Task: estimate the MS2 result for orthorhombic HfVSe4 (space group Cmmm).
Answer: net magnetic moment 0.19 μB per atom

Task: estimate the DFT-LDA result for a two-dimensional crystal of VTe2 (vanadium ditelluride).
Answer: net magnetic moment 0.00 μB per atom

Q: What does GGA-PBE give for hexagonal Hf3V6W4As (space group P63/mmc)?
A: The net magnetic moment is 0.00 μB per atom.

Q: What does LDA+U give for rhombohedral Mn3TeO6 (manganese orthotellurate) (space group R-3) (biaxially strained by -2.25% in the (11-20) plane) (remark: not the ground state)?
A: The net magnetic moment is 1.50 μB per atom.

Q: What does DFT-LDA give for tetragonal Pb2RuSnO6 (space group P4/mmm)?
A: The net magnetic moment is 0.10 μB per atom.

Task: estimate the GGA-PBEsol result for tetragonal Ba2FeTaO6 (barium iron tantalate) (space group P4/mmm) (remark: not the ground state).
Answer: net magnetic moment 0.40 μB per atom

Task: estimate the LAK result for orthorhombic Sb2RuFeO6 (space group Pmm2) (remark: doubtful).
Answer: net magnetic moment 0.33 μB per atom

Q: What does r²SCAN+rVV10 give for tetragonal LiLaVO4 (space group P4/nmm) (FM spin arrangement) (remark: doubtful: it relaxed to a cell whose proportions differ from the given one's by over 8%)?
A: The net magnetic moment is 0.14 μB per atom.

Q: What does r²SCAN give for orthorhombic ordered CoS0.5Se0.5 (space group C222) (with the lattice vectors of Fe2SSe)?
A: The net magnetic moment is 0.00 μB per atom.

Measurements on Fe0.4Ni0.6 (alloy, Fm-3m) find a saturation moment per atom of 1.5 μB (magnetisation).
Q: What does GGA-PBE give for trigonal Fe2Ni3 (space group P-3m1)?
A: The net magnetic moment is 1.42 μB per atom.

Task: estimate the GGA-PBEsol result for tetragonal CuFeSe2 (copper iron selenide) (space group P-42m) (remark: not the ground state).
Answer: net magnetic moment 0.64 μB per atom

Task: estimate the GGA-PBEsol result for cubic BaSrFeBiO6 (space group F-43m).
Answer: net magnetic moment 0.29 μB per atom

Task: estimate the GGA-PBE result for orthorhombic Y4Co4CuP8 (space group Amm2).
Answer: net magnetic moment 0.12 μB per atom

Measurements on MnGe (P213) find a saturation moment per atom of 0.95 μB (B20, in a saturating field, 5 K, approximate; field-induced technical saturation above about 13 T, helimagnet, magnetization curves).
Task: estimate the DFT-LDA result for cubic MnGe (manganese monogermanide) (space group P213).
Answer: net magnetic moment 0.99 μB per atom

Task: estimate the GGA-PBE result for tetragonal SrCaFe2O6 (space group P4/mmm) (biaxially strained by +1.5% in the (100) plane).
Answer: net magnetic moment 0.71 μB per atom

Task: estimate the DFT-LDA result for Fe2Ni (space group P-3m1).
Answer: net magnetic moment 1.88 μB per atom

Task: estimate the GGA-PBE result for tetragonal Mo2MnB2 (space group P4/mbm).
Answer: net magnetic moment 0.00 μB per atom

Q: What does LAK give for ferberite (FeWO4) (space group P2/c) (spins alternating (001) planes)?
A: The net magnetic moment is 0.00 μB per atom.

Task: estimate the GGA-PBEsol result for rhombohedral CdFeC2O6 (space group R-3).
Answer: net magnetic moment 0.40 μB per atom

Q: What does r²SCAN give for orthorhombic LiFeNO4 (space group P212121)?
A: The net magnetic moment is 0.00 μB per atom.

Q: What does r²SCAN give for trigonal Mn3PtCu2Sb3 (space group P3m1)?
A: The net magnetic moment is 1.51 μB per atom.

Q: What does GGA-PBEsol give for tetragonal MnAuSb (space group P4/nmm) (remark: not the ground state)?
A: The net magnetic moment is 1.02 μB per atom.

Task: estimate the PBE+D3(BJ) result for hexagonal SbVAs2Cl2 (space group P-6m2) (with the lattice vectors of SbVAs2Br2).
Answer: net magnetic moment 0.14 μB per atom

Q: What does TPSS give for tetragonal Na2Mn2AsSb (space group P4mm)?
A: The net magnetic moment is 0.00 μB per atom.